Calculated properties

crystal & symmetry & case & expt. & method & remark & effective mass of electrons [mₑ] \\
\hline
zinc-blende CdSe & F-43m & +1.5% uniaxial strain along [111] & CdSe (F-43m): electron mass = 0.119 m_e (film, doped, 10.5 nm, 4.2 K, cyclotron resonance) & OFR2 & - & 0.07 \\
WSSe & P$\bar{6}$m2, #187 & -0.5% equibiaxial strain in (0001) & - & LDA & - & 0.42 \\
C$_6$H$_6$BIO$_2$ & P$\bar{1}$, #2 & pressurized to 1.5 GPa & - & r2SCAN+D3(BJ) & - & 1.73 \\
ZnCu$_2$SiS$_2$Se$_2$ & Fmm2, #42 & pressurized to 12 GPa & - & MS2 & - & 0.22 \\
PbMgPF & P4/nmm & - & - & r2SCAN+rVV10 & - & 0.53 \\
Rb$_2$KAg$_3$Sb$_2$ (rubidium potassium silver antimonide) & R$\bar{3}$m & - & - & GGA-PBEsol & - & 0.31 \\
PbZn7O8 & P3m1 & - & - & MS0 & - & 0.62 \\
Ag$_3$PS$_4$ (silver tetrathiophosphate) & Pmn2$_1$, #31 & - & - & GLLB-SC & - & 0.25 \\
AlGa$_2$PAs$_2$ & P3m1, #156 & - & - & PBEsol+D3 & - & 0.10 \\
InGa4Al2N7 & R3m & - & - & r²SCAN & doubtful & 0.22 \\
AgLi$_2$AsI$_6$ & R$\bar{3}$, #148 & pressurized to 4 GPa & - & GGA-PBEsol & - & 0.34 \\
NbBi$_2$LiO$_6$ & R3, #146 & - & - & HSE & - & 0.88 \\
ZnMg$_3$N$_2$O & P4/mmm, #123 & - & - & r²SCAN & - & 0.50 \\
C$_{10}$H$_{10}$Br$_4$N$_2$Pt & C2/m, #12 & lattice parameters set to C$_{10}$H$_{10}$Cl$_4$N$_2$Pt values & - & HISS & - & 2.01 \\
C$_3$H$_5$N$_9$ & P$\bar{1}$, #2 & +1.5% equibiaxial strain in (001) & - & HSEsol & - & 2.09 \\
AuTlSe & Cmcm, #63 & - & - & BEEF-vdW & - & 0.35 \\
La2WO6 & C2/m & - & - & mTASK & - & 2.92 \\
LuKTe$_4$ & P4/nbm, #125 & - & - & r²SCAN & doubtful: the gap is so narrow that the bands may be inverted & 0.49 \\
CdSnZn2Te4 & I-4 & - & - & r²SCAN & - & 0.23 \\
Sr$_3$SiO & Pnma, #62 & - & - & LDA & doubtful: the gap is so narrow that the bands may be inverted & 0.11 \\
brookite titania & - & uniaxially strained by +1.5% along [100], zero transverse strain & unstrained TiO2 (anatase, I41/amd): electron mass = 1 m_e (smallest effective mass, slightly oxygen-deficient) & GGA-PBEsol & - & 1.49 \\
TiCs$_2$F$_2$Br$_2$Cl$_2$ & Fmmm, #69 & - & - & r²SCAN & doubtful & 2.66 \\
B3 magnesium selenide & - & shear strain of +1.12% between the [001] and [110] directions & - & GGA-PBEsol & - & 0.18 \\
Se$_2$S & P2$_1$, #4 & - & - & MN15-L & - & 1.44 \\
N3Br & Cmc21 & at 4 GPa & - & rev-vdW-DF2 & - & 1.37 \\
C$_3$H$_6$O & P2$_1$/c, #14 & pressurized to 1.5 GPa & - & rVV10 & doubtful & 3.08 \\
Bi$_2$BaO$_4$ & Fd$\bar{3}$m, #227 & - & - & LAK & - & 0.42 \\
CuAcTeO$_6$ & P312, #149 & - & - & GGA-PBEsol & - & 1.21 \\
BiSe$_2$ (bismuth diselenide) & P$\bar{1}$, #2 & pressurized to 4 GPa & - & GAM & doubtful: the gap is so narrow that the bands may be inverted & 0.11 \\
ordered Ba$_{0.2}$Ca$_{0.8}$Te$_{0.6}$Se$_{0.4}$ & Cm, #8 & - & - & GGA-PBEsol & doubtful & 0.36 \\
NbSc$_2$SbO$_8$ & Cmmm, #65 & - & - & GGA-PBEsol & - & 0.70 \\
C$_4$Te$_6$ & P2$_1$/c, #14 & - & - & MGGAC & - & 0.74 \\